Computed values

With LDA, we obtain for Cs2RuBr6 (Fm-3m) a largest spin moment on one atom of 1.360 μB. With PET-MAD-S 1.6 (machine-learned potential), we obtain for KScCdF6 (P312) a volume of 17.4 Å³ per atom. Calculations on B4P2NSb (P-4m2) with MS0 yield a formation energy of 0.03 eV per atom. Calculations on MoTa2VC2 (Pm) with r²SCAN yield a phonon-limited resistivity at 300 K of 23.1 μΩ cm. Calculations on aluminium (Al) (Fm-3m) (uniaxial [111] strain of -1.2%) with PBEsol yield a volume of 16.1 Å³ per atom. When unstrained Al (Fm-3m) is measured, the volume is 16.60 Å³/atom (diffraction). Calculations on GaSBr (C2/m) with r2SCAN+D3(BJ) yield a volume of 26.1 Å³ per atom. Calculations on BiSb3S4Te2 (Cm) (uniaxial [010] strain of +2%) with r2SCAN+D3(BJ) (remark: doubtful) yield a longest distance from Bi to its first shell of neighbours of 2.868 Å. With PBEsol, we obtain for Mg4InSn (P4/mmm) an elastic constant C33 of 62.86 GPa, an elastic constant C44 of 28.80 GPa, a Poisson's ratio (Hill average) of 0.275, a longitudinal speed of sound in a polycrystal of 4.433 km/s, a transverse speed of sound in a polycrystal of 2.471 km/s and an elastic Debye temperature of 277.9 K. Calculations on TiPd7 (Fm-3m) with PBEsol+SOC yield a theoretical band gap of 0.00 eV. With Stillinger-Weber (force field), we obtain for ordered Hg0.25Zn0.75Se0.5Te0.5 (P3m1) (uniaxial [11-20] strain of +1.5%) an energy relative to the unstrained cell of 1.194 meV/atom and a uniaxial stress, positive in tension of 0.946 GPa. Calculations on HfSi (P63/mmc) with LDA (remark: doubtful) yield a mean Fermi velocity of 5.017 10⁵ m/s. With r²SCAN, we obtain for ordered K0.5Na0.5InI1.5Br0.5 (Pm) a hole mass (harmonic mean over directions) of 0.870 m_e, a highest zone-centre vibration of the computed cell of 137.3 cm⁻¹ and an energy of mixing from KNaIn2I4 and KNaIn2Br4 in the P2/m structure of 6.814 meV/atom. With r²SCAN, we obtain for ordered ZnSe0.2Te0.8 (I-4m2) a density of 5.564 g/cm³, a mean distance to the nearest neighbour of 2.598 Å, a lattice constant a of 4.269 Å, a lattice constant c of 30.02 Å and a mean distance from the Zn site to its 4 nearest neighbours of 2.610 Å. Calculations on Fe2AlSi (P4/mmm) ((100) plane strained biaxially by -3.6%) with MACE-MPA-0 (machine-learned potential) (remark: without LO-TO splitting) yield a highest zone-center phonon of 404 cm⁻¹. Calculations on Zr2CO (R-3m) (+0.5% uniaxial strain along [0001]) with OFR2 yield a volume of 12.5 Å³ per atom. With r2SCAN+D3(BJ), we obtain for ordered In0.5Ga0.5Te (P3m1) a theoretical band gap of 0.65 eV. Calculations on NaAg3TiS4 (P-43m) with r²SCAN yield a density of 3.988 g/cm³, a mean distance to the nearest neighbour of 2.452 Å, a lattice constant a of 6.015 Å and a mean distance from the Ag site to its 4 nearest neighbours of 2.524 Å. Calculations on AgGaSeTe (Cc) with r2SCAN+D3(BJ) yield a theoretical smallest direct gap of 0.746 eV. With AM05, we obtain for ZrWGe2Si2 (C2/m) (remark: doubtful: it includes the strain energy of another functional's geometry) a formation energy of -0.34 eV per atom. Calculations on TaVGe (Fmmm) with PBEsol yield a bulk modulus of 191 GPa. With HSE06, we obtain for ordered Rb0.5Cs0.5ZnAs (P-3m1) a bulk modulus of 32 GPa. With PBEsol, we obtain for ZrIn6 (Fm-3m) a phonon-limited resistivity at 300 K of 33.5 μΩ cm. Calculations on BaHfP2 (R-3m) with r2SCAN+SOC yield a formation energy of -1.32 eV per atom. With SevenNet-0 (machine-learned potential), we obtain for barium aluminum niobate (Ba2AlNbO6) (Fm-3m) a formation energy of -2.92 eV per atom.